compound  space group  measured  method  result
AgScSe<sub>3</sub>Zn  R3m, #160  -  r2SCAN, at 0 K, by one route  P<sub>s</sub> 4.7 μC cm⁻²
Li2Ti3Ag4Cd  P4/mmm  -  anisotropic Eliashberg theory in r2SCAN  r2SCAN superconducting critical temperature from the anisotropic Eliashberg equations 1.2 K
In<sub>2</sub>Pd  I4/mcm, #140  -  r2SCAN+rVV10  volume 20.1 Å3/atom
Al<sub>2</sub>Ge<sub>2</sub>Te<sub>5</sub>  P-3m1, #164  -  r2SCAN+rVV10  volume 30.1 Å3/atom
Ga<sub>2</sub>IrPa  Cmcm, #63  -  DFT-PBEsol  current spin polarisation (positive for majority spin) 0.0 %
AgAsCa  Pnma, #62  AgAsCa (P-62m): volume = 21.32 Å³/atom (diffraction)  r2SCAN, at 300 K with vibrations  phonon-corrected volume V at 300 K from the r2SCAN meta-GGA 21.86 Å3/atom
AlLi<sub>8</sub>N  P3m1, #156  -  DFT (r2SCAN)  N(E<sub>F</sub>) 0.37 per eV per atom
RbZnF3  P63/mmc  -  hybrid DFT (HSE06)  calculated energy gap 7.08 eV
BiCs<sub>3</sub>O<sub>3</sub>  P2<sub>1</sub>3, #198  -  r2SCAN+rVV10  volume 27.1 Å3/atom
Cu2ZrBr6  P-3  -  r2SCAN+rVV10 with independent particles and HSE06's gap, at 589 nm  birefringence at 589 nm (if below the direct band gap) 0.339; refractive index n at 589 nm (below the direct band gap) 2.43
CdK<sub>4</sub>P<sub>2</sub>  R-3m, #166  -  an independent-particle absorption spectrum (r2SCAN+rVV10, shifted to HSE06's gap)  high-frequency dielectric constant ε<sub>∞</sub> in the independent-particle approximation 5.10; spread in the absorption edge across light polarizations 0.20 eV; calculated absorption onset offset E<sub>onset</sub> − E<sub>g</sub> 0.69 eV
double perovskite Ba<sub>2</sub>CaO<sub>6</sub>W  Fm-3m, #225  Ba2CaO6W (I4/m): volume = 14.76 Å³/atom (diffraction)  DFT (r2SCAN)  volume 14.8 Å3/atom